Formula	Space group	Case	experiment	Method	Result
Sc4PSb3	Cmmm	-	-	DFT (PBEsol)	cell length a 8.075 angstrom; lattice parameter b 11.34 angstrom; c 3.978 angstrom; theoretical density 5.253 g/cm³; average nearest-neighbor distance 2.771 angstrom
Ba$_2$HgO$_2$Br$_2$	C2/m, monoclinic	-	-	DFT (r2SCAN)	cell length a 12.17 angstrom; lattice parameter b 4.293 angstrom; c 8.391 angstrom; theoretical density 5.947 g/cm³; average nearest-neighbor distance 2.574 angstrom; cell angle beta (conventional cell) 121.8 °
MoI6	R-3	at 8 GPa	-	r²SCAN+rVV10	cell length a 6.346 angstrom; c 17.36 angstrom; theoretical density 7.053 g/cm³; average nearest-neighbor distance 2.638 angstrom; average distance from the I site to its first coordination shell 2.638 angstrom
fcc Au	-	-	a = 4.07 Å (fcc, 298 K), density 19.32 g/cm³ (fcc, 273 K)	DFT (r2SCAN)	cell length a 4.123 angstrom; theoretical density 18.66 g/cm³; average nearest-neighbor distance 2.916 angstrom; smallest first-neighbour distance of gold 2.916 angstrom; d$_{max}$ from Au to its first coordination shell 2.916 angstrom
SnS	Cmc2$_1$, orthorhombic	under 1 GPa pressure	SnS (orthorhombic, Pnma) at ambient pressure: density 5.08 g/cm³	r²SCAN+rVV10	cell length a 3.979 angstrom; lattice parameter b 11.33 angstrom; c 4.242 angstrom; theoretical density 5.236 g/cm³; average nearest-neighbor distance 2.601 angstrom; smallest first-neighbour distance of tin 2.601 angstrom
alpha-Pt$_2$Si	-	-	a = 3.93, c = 5.91 Å (tetragonal), density 15.196 g/cm³ (α, ZrH2 type, at 34 at.% Si, X-ray density)	DFT (PBEsol)	cell length a 3.930 angstrom; c 5.940 angstrom; theoretical density 15.14 g/cm³; average nearest-neighbor distance 2.463 angstrom
Ag$_3$TaSSe$_3$	R3m, rhombohedral	-	-	DFT (r2SCAN)	cell length a 8.638 angstrom; c 11.00 angstrom; theoretical density 5.421 g/cm³; average nearest-neighbor distance 2.455 angstrom; smallest first-neighbour distance of tantalum 2.315 angstrom; d$_{max}$ from Ta to its first coordination shell 2.471 angstrom
Nb3Au2	I4/mmm	-	a = 3.38, c = 15.18 Å (diffraction)	DFT (r2SCAN)	cell length a 3.402 angstrom; c 15.29 angstrom; theoretical density 12.63 g/cm³; average nearest-neighbor distance 2.845 angstrom; smallest first-neighbour distance of niobium 2.843 angstrom; d$_{max}$ from Nb to its first coordination shell 3.402 angstrom
AgCu$_2$PS$_4$	Pmn2$_1$, orthorhombic	-	a = 7.632, b = 6.292, c = 6.176 Å (single crystal, 293 K, single-crystal X-ray diffraction, on the paper's own axes)	DFT (r2SCAN)	cell length a 7.634 angstrom; lattice parameter b 6.268 angstrom; c 6.175 angstrom; theoretical density 4.430 g/cm³; average nearest-neighbor distance 2.183 angstrom; smallest first-neighbour distance of phosphorus 2.077 angstrom
Ge$_7$Si	P$\bar{4}$3m, cubic	-	-	DFT (r2SCAN)	cell length a 5.641 angstrom; theoretical density 4.964 g/cm³; average nearest-neighbor distance 2.428 angstrom
HfCoNiSi3	R3m	+1% biaxial strain in the (0001) plane	-	DFT (r2SCAN)	cell length a 3.903 angstrom; c 19.91 angstrom; theoretical density 7.215 g/cm³; average nearest-neighbor distance 2.352 angstrom; smallest first-neighbour distance of cobalt 2.332 angstrom; d$_{max}$ from Co to its first coordination shell 2.538 angstrom
In$_3$GaSe$_4$	R3m, rhombohedral	uniaxial [11$\bar{2}$0] strain of +1.6%	-	r²SCAN+D3(BJ)	cell length a 3.954 angstrom; c 49.94 angstrom; theoretical density 5.325 g/cm³; average nearest-neighbor distance 2.598 angstrom; smallest first-neighbour distance of gallium 2.515 angstrom; d$_{max}$ from Ga to its first coordination shell 2.616 angstrom
Cd$_2$SSe	Cm, monoclinic	-	-	hybrid DFT (HSE06)	cell length a 15.70 angstrom; lattice parameter b 4.258 angstrom; c 7.376 angstrom; theoretical density 5.125 g/cm³; average nearest-neighbor distance 2.580 angstrom; cell angle beta (conventional cell) 118.0 °
CaZn$_2$AlSi	I$\bar{4}$m2, tetragonal	-	-	DFT (r2SCAN)	cell length a 4.018 angstrom; c 11.23 angstrom; theoretical density 4.140 g/cm³; average nearest-neighbor distance 2.620 angstrom
chromatite (CaCrO$_4$)	-	-	a = 7.242, c = 6.29 Å (chromatite), density 3.14 g/cm³ (chromatite)	DFT (r2SCAN)	cell length a 7.260 angstrom; c 6.279 angstrom; theoretical density 3.132 g/cm³; average nearest-neighbor distance 1.776 angstrom
Hf$_2$Pd$_3$Ag	P4mm, tetragonal	-	-	DFT (r2SCAN)	cell length a 3.443 angstrom; c 8.706 angstrom; theoretical density 12.62 g/cm³; average nearest-neighbor distance 2.789 angstrom
Sc$_2$InAl$_2$N$_5$	R$\bar{3}$m, rhombohedral	-	-	DFT (r2SCAN)	cell length a 3.085 angstrom; c 37.90 angstrom; theoretical density 5.243 g/cm³; average nearest-neighbor distance 2.154 angstrom; smallest first-neighbour distance of scandium 2.219 angstrom; d$_{max}$ from Sc to its first coordination shell 2.219 angstrom
NiPtAl$_2$	P4/mmm, tetragonal	-	-	DFT (r2SCAN)	cell length a 4.057 angstrom; c 3.207 angstrom; theoretical density 9.682 g/cm³; average nearest-neighbor distance 2.586 angstrom; smallest first-neighbour distance of platinum 2.586 angstrom; d$_{max}$ from Pt to its first coordination shell 3.207 angstrom
LiCaRuGa$_3$	R3m, rhombohedral	(0001) plane strained biaxially by -1.5%	-	DFT (r2SCAN)	cell length a 5.362 angstrom; c 12.40 angstrom; theoretical density 5.764 g/cm³; average nearest-neighbor distance 2.703 angstrom; smallest first-neighbour distance of calcium 3.034 angstrom; d$_{max}$ from Ca to its first coordination shell 3.250 angstrom
SrH$_2$S$_2$	P$\bar{3}$m1, trigonal	-	-	r²SCAN+D3(BJ)	cell length a 4.621 angstrom; c 5.841 angstrom; theoretical density 2.364 g/cm³; average nearest-neighbor distance 1.673 angstrom; mean nearest-neighbour distance of S 1.341 angstrom
SrAg2GeS2Se2	C2	-	-	DFT (r2SCAN)	cell length a 10.48 angstrom; lattice parameter b 6.946 angstrom; c 7.124 angstrom; theoretical density 5.129 g/cm³; average nearest-neighbor distance 2.449 angstrom; cell angle beta (conventional cell) 131.7 °
Al$_4$NPAs$_2$	P$\bar{4}$2m, tetragonal	(001) plane strained biaxially by +1%	-	hybrid DFT (HSE06)	cell length a 5.329 angstrom; c 5.231 angstrom; theoretical density 3.384 g/cm³; average nearest-neighbor distance 2.158 angstrom; smallest first-neighbour distance of nitrogen 2.012 angstrom; d$_{max}$ from N to its first coordination shell 2.012 angstrom
AlB$_3$Sb$_2$As$_2$	Cm, monoclinic	-	-	DFT (r2SCAN)	cell length a 12.28 angstrom; lattice parameter b 3.675 angstrom; c 6.558 angstrom; theoretical density 5.154 g/cm³; average nearest-neighbor distance 2.197 angstrom; cell angle beta (conventional cell) 99.64 °
Mg$_3$ZnO$_4$	C2/m, monoclinic	(100) plane strained biaxially by +1.5%	-	DFT (r2SCAN)	cell length a 9.823 angstrom; lattice parameter b 3.028 angstrom; c 5.240 angstrom; theoretical density 4.381 g/cm³; average nearest-neighbor distance 2.116 angstrom; smallest first-neighbour distance of oxygen 2.109 angstrom
RbCdCl$_3$	P6$_3$/mmc, hexagonal	-	-	hybrid DFT (HSE06)	cell length a 7.295 angstrom; c 6.560 angstrom; theoretical density 3.342 g/cm³; average nearest-neighbor distance 2.840 angstrom; smallest first-neighbour distance of chlorine 2.638 angstrom; d$_{max}$ from Cl to its first coordination shell 2.638 angstrom
AlB$_2$N$_3$	Imm2, orthorhombic	-	-	DFT (r2SCAN)	cell length a 2.724 angstrom; lattice parameter b 8.176 angstrom; c 3.914 angstrom; theoretical density 3.452 g/cm³; average nearest-neighbor distance 1.615 angstrom; smallest first-neighbour distance of nitrogen 1.572 angstrom
B$_3$AlP$_3$As	Amm2, orthorhombic	under 1.5 GPa pressure	-	DFT (r2SCAN)	cell length a 3.377 angstrom; lattice parameter b 6.902 angstrom; c 9.776 angstrom; theoretical density 3.312 g/cm³; average nearest-neighbor distance 2.062 angstrom
NbVMo2	Fm-3m	-	-	DFT (r2SCAN)	cell length a 6.282 angstrom; theoretical density 8.994 g/cm³; average nearest-neighbor distance 2.720 angstrom
Ga2S2Se	Cc	-	-	DFT (r2SCAN)	cell length a 11.38 angstrom; lattice parameter b 6.635 angstrom; c 7.212 angstrom; theoretical density 4.026 g/cm³; cell angle beta (conventional cell) 121.1 °
MgZn$_3$O$_4$	R$\bar{3}$m, rhombohedral	under 8 GPa pressure	-	DFT (r2SCAN)	cell length a 2.971 angstrom; c 29.10 angstrom; theoretical density 6.368 g/cm³; average nearest-neighbor distance 2.094 angstrom; smallest first-neighbour distance of zinc 2.108 angstrom; d$_{max}$ from Zn to its first coordination shell 2.117 angstrom
spinel Si$_3$N$_4$	-	-	a = 7.8 Å (γ, powder, X-ray diffraction), density 3.93 g/cm³ (γ, powder, X-ray density, X-ray diffraction)	DFT (r2SCAN)	cell length a 7.730 angstrom; theoretical density 4.034 g/cm³; average nearest-neighbor distance 1.803 angstrom
GeSi3	P2/m	-1.5% biaxial strain in the (010) plane	-	hybrid DFT (HSE06)	cell length a 6.295 angstrom; lattice parameter b 3.902 angstrom; c 6.596 angstrom; theoretical density 3.216 g/cm³; average nearest-neighbor distance 2.340 angstrom; smallest first-neighbour distance of silicon 2.309 angstrom